First-principles data

crystal, space group, system, lab value, functional, remark, result
AsOF, Pna2_1, uniaxial strain ∥ [001]: +3%, -, r2SCAN+D3(BJ), -, V/N 16.9 Å³ per atom
RhPtAl2, Cmmm, in the RhNiAl2 lattice, -, HSE06, doubtful: it relaxed to a cell whose proportions differ from the given one's by over 8%; without LO-TO splitting, highest phonon wavenumber at q = 0 (without LO–TO splitting) 394 1/cm
In3GaS3Se3, R3, -, -, HSE06, -, V/N 22.8 Å³ per atom
ZrTiGe2Te2, P4mm, -, -, HSE06, -, computed band-gap energy 0.00 eV
ordered HfZn0.5Cd0.5, P4/mmm, -, -, PBEsol, -, V/N 18.7 Å³ per atom
Ge2N2O, Cmc2_1, -, "a = 9.312, b = 5.755, c = 5.105 Å (diffraction, on the paper's own axes)", r2SCAN, -, ρ_calc 4.538 g/cc; mean nearest-neighbor separation 1.787 Å; lattice parameter along the a axis 9.341 Å; lattice constant b 5.782 Å; unit-cell edge length c 5.129 Å; average distance from the Ge site to its 4 nearest neighbors 1.813 Å
Nb4VCrC2N4, Cm, -1.5% biaxial strain in the (100) plane, -, r2SCAN+SOC, -, computed band-gap energy 0.00 eV
In5AlAs3P3, P3m1, -, -, PBEsol, -, bulk modulus 64 GPa
SrPbCu2P2, P-3m1, -, -, PBEsol, -, second-order elastic constant C33 98.52 GPa; second-order elastic constant C44 33.60 GPa; isotropic Poisson ratio (VRH) 0.299; longitudinal wave velocity of the polycrystalline aggregate 4.340 km/s; isotropic aggregate V_S 2.325 km/s; Debye temperature from elastic constants 286.3 K
HfAuAl, F-43m, -, -, rev-vdW-DF2, -, wavenumber of the lowest-lying optical phonon at the Brillouin zone centre (negative if imaginary) 160.3 1/cm
PdB2O4, C2/c, -, -, PBEsol, -, E_f -1.73 eV/atom
Heusler FeCo2Ge, Fm-3m, uniaxial strain ∥ [111]: +0.8%, -, PBEsol, -, V/N 11.3 Å³ per atom
MgFePt2, P4/mmm, "biaxial ε_∥ = +1%, (001) plane", -, r2SCAN+SOC, -, net spin moment 0.95 μ_B/atom
Ta2Ru, I4/mmm, -, -, PBEsol, -, second-order elastic constant C13 187.9 GPa; second-order elastic constant C33 364.3 GPa; second-order elastic constant C44 113.8 GPa; isotropic Poisson ratio (VRH) 0.360; longitudinal wave velocity of the polycrystalline aggregate 4.785 km/s; isotropic aggregate V_S 2.241 km/s
Ta2VRh, P4/mmm, -, -, optPBE-vdW, -, density of states within about 0.2 eV of the Fermi energy 0.878 states/eV per atom; average Fermi velocity 3.251 10⁵ m/s
In7P2As2Sb3, I-4m2, -, -, r2SCAN, doubtful, κ_ph(300 K) perpendicular to the c axis 11.61 W/m-K